At the PET-OMAD-S (machine-learned potential) level, MgZn4Al2 in C2/m shows a bulk modulus of 71 GPa. At the GFN1-xTB (tight binding) level, B5N4As in I-4, no. 82 shows a bulk modulus of 297 GPa. At the PET-OMAD-S (machine-learned potential) level, Mg2Na2PAs in P4mm, no. 99 shows a bulk modulus of 35 GPa. At the SevenNet-0 (machine-learned potential) level, D022 Ni3Mo in I4/mmm, no. 139 shows a bulk modulus of 224 GPa. At the GGA-PBEsol level, Zr2MoHf3C2N4 in Amm2, no. 38 shows a bulk modulus of 271 GPa. At the GGA-PBEsol level, Ba2BiO6 in Fm-3m shows a bulk modulus of 52 GPa. At the GGA-PBEsol level, Y3SiC in Pm-3m, no. 221 shows a bulk modulus of 91 GPa. According to rVV10, NbWS2Se2 in R3m, no. 160 has a bulk modulus of 53 GPa. At the r2SCAN meta-GGA level, theta-aluminium oxide in C2/m, no. 12 shows a bulk modulus of 207 GPa. Experiment gives Al2O3 (R-3c) a bulk modulus of 254 GPa. At the PET-OMat-S (machine-learned potential) level, Hf2IrNi3 in R-3m shows a bulk modulus of 201 GPa. At the HSE06 hybrid DFT level, Y4Rh3Pd intermetallic in P4/mmm, no. 123 shows a bulk modulus of 110 GPa. At the MACE-MPA-0 (machine-learned potential) level, ScCoPdIn intermetallic in F-43m, no. 216 shows a bulk modulus of 118 GPa. At the GGA-PBEsol level, Ti2WAl3 in P-3m1 shows a bulk modulus of 143 GPa. According to PET-OMAD-S (machine-learned potential), CsZnInBr2Cl4 in C2 has a bulk modulus of 17 GPa. According to PET-OMAD-S (machine-learned potential), Ga2Al2As3Bi in R3m, no. 160 has a bulk modulus of 57 GPa. According to PET-MAD-S 1.6+D3(BJ) (machine-learned potential), the potassium copper silver carbide K3Cu2AgC6 in C2/m, no. 12 has a bulk modulus of 35 GPa. At the GGA-PBEsol level, TaRu5 intermetallic in Cmmm, no. 65 shows a bulk modulus of 311 GPa. At the GGA-PBEsol level, Th4Si3GeSe4 in C2/m shows a bulk modulus of 101 GPa. At the vdW-DF3-opt1 level, the barium magnesium selenide BaMg3Se4 in Pm-3m, no. 221 shows a bulk modulus of 53 GPa. At the GGA-PBEsol level, the tantalum titanium germanide Ta2Ti3Ge in R-3m, no. 166 shows a bulk modulus of 154 GPa. According to PET-OMat-S (machine-learned potential), the cesium sodium zinc phosphide CsNaZn2P2 in P-3m1, no. 164 has a bulk modulus of 39 GPa. At the PET-OMat-S (machine-learned potential) level, AgGePSe in R3m, no. 160 shows a bulk modulus of 54 GPa. According to GGA-PBEsol, the gold aluminum sulfide AuAlS2 in P2/c, no. 13 has a bulk modulus of 85 GPa. At the HSE06 hybrid DFT level, Mn2FeIn intermetallic in F-43m, no. 216 (remark: not the ground state) shows a bulk modulus of 76 GPa. According to GGA-PBEsol, ordered Cs0.2K0.8H in C2/m, no. 12 has a bulk modulus of 13 GPa. At the GGA-PBEsol level, Ti4ZnPd in Cmmm shows a bulk modulus of 137 GPa. According to PET-MAD-S 1.6 (machine-learned potential), the aluminum silver selenide Al5AgSe8 in F-43m, no. 216 has a bulk modulus of 73 GPa. According to PBEsol+D3(BJ), the potassium sodium phosphide KNa2P in Fm-3m, no. 225 has a bulk modulus of 28 GPa. At the PET-OMAD-S+D3(BJ) (machine-learned potential) level, the barium strontium calcium arsenide BaSrCaAs2 in Cmc2_1, no. 36 (remark: doubtful: it relaxed to a cell whose proportions differ from the given one's by over 8%) shows a bulk modulus of 36 GPa. According to rVV10, ordered ZrTe0.25Se0.75 in I4mm, no. 107 has a bulk modulus of 55 GPa. At the MACE-MPA-0 (machine-learned potential) level, TaTiW6 intermetallic in P4/mmm, no. 123 shows a bulk modulus of 314 GPa. At the PET-MAD-S 1.6 (machine-learned potential) level, RbSnH in P21/m shows a bulk modulus of 14 GPa.